Computed values

Task: estimate the DFT-HSE06 result for Al₂B₃N₅ (space group Imm2, #44) (at a pressure of 9 GPa).
Answer: calculated minimum direct band gap 4.621 eV

Q: What does DFT-HSE06 give for TaAu5 (space group C2/m) (at 9 GPa)?
A: The mean density of states in a window of roughly ±0.2 eV centred on E_F is 0.310 states/eV per atom.

Task: estimate the DFT-r2SCAN result for AgInS2 (space group Pmn21).
Answer: mean density of states in a window of roughly ±0.2 eV centred on E_F 0.041 states/eV per atom

Q: What does MACE-MPA-0 (machine-learned potential) give for LuH₂Se₂Cl (space group P2₁/m, #11) (remark: without LO-TO splitting)?
A: The highest phonon wavenumber at q = 0 (without LO–TO splitting) is 2270 1/cm.

Q: What does PET-OMat-S (machine-learned potential) give for K₃Pr₂YS₆ (space group C2/m, #12)?
A: The transverse elastic wave velocity in the polycrystal is 2.730 km s⁻¹ and the Debye temperature Θ_D from the average sound velocity is 297.1 K.

Task: estimate the r²SCAN+D4 result for CdI2-type SiS₂.
Answer: mean atomic volume 18.3 A^3/atom
Measurements on SiS2 (I-42d) find a volume of 21.34 Å³/atom (diffraction).

Q: What does DFT-HSE06 give for ScZr₄ (space group I4/m, #87)?
A: The heat of formation is 0.08 eV per atom.

Task: estimate the optB88-vdW result for FePt₃B₂ (space group Fmm2, #42).
Answer: mean density of states in a window of roughly ±0.2 eV centred on E_F 0.702 states/eV per atom, spin polarisation near the Fermi level -44.94 % and maximum site-projected spin moment 2.615 μ_B